Compound & Space group & System & Functional & Remark & Result & lab value \\
\hline
tsumoite (bismuth monotelluride) & - & P incorporated on the Te sublattice (P$_{\mathrm{Te}}$) (site 2 of 3), substituted fraction x = 1/18 & PBE+D3(BJ) & doubtful & net spin magnetization integrated over the cell 0.353 μB; largest atomic spin magnetic moment 0.022 μB & - \\
alpha-aluminum oxide & - & - & revPBE & - & calculated energy band gap 6.21 eV & band gap = 8.8 eV \\
Ta$_{2}$HfC$_{3}$ & Immm, no. 71 & B incorporated on the C sublattice (B$_{\mathrm{C}}$) (site 1 of 2), -1.5% (001) biaxial strain ({110} of the parent cubic lattice), 1 out of 15 replaced & r²SCAN & - & DOS near E$_{F}$ (about ±0.4 eV) 0.255 states/eV per atom & - \\
MoWN$_{2}$ & Pmc2$_{1}$, no. 26 & Ti incorporated on the Mo sublattice (Ti$_{\mathrm{Mo}}$), substituted fraction x = 1/8 & r²SCAN & - & substitution energy -2.50 eV & - \\
CdZn3Se2Te2 & Pm & Ga substituting for Zn (site 3 of 3), 1 in 12 & GGA-PBEsol & - & a-axis lattice constant 7.334 Å; lattice constant b 4.250 Å; c lattice constant 7.328 Å; average bond length at the dopant site (4 nearest neighbors) 2.661 Å; change in cell volume per atom 1.144 % & - \\
orthorhombic PtSi & Pnma & neutral Si interstitial, 32-atom cell & GGA-PBE & - & DOS near E$_{F}$ (about ±0.4 eV) 0.333 states/eV per atom & - \\
sodium lanthanum oxide & I4$_{1}$/amd, no. 141 & (110) surface plane, t$_{film}$ = 8.5 Å & PBE+rVV10L & - & electron affinity 1.82 eV & - \\
SiGe & P1, no. 1 & neutral Si monovacancy (V$_{\mathrm{Si}}$) (site 4 of 4), supercell of 32 atoms & GGA-PBEsol & - & net spin magnetization integrated over the cell 0.097 μB; largest atomic spin magnetic moment 0.005 μB & - \\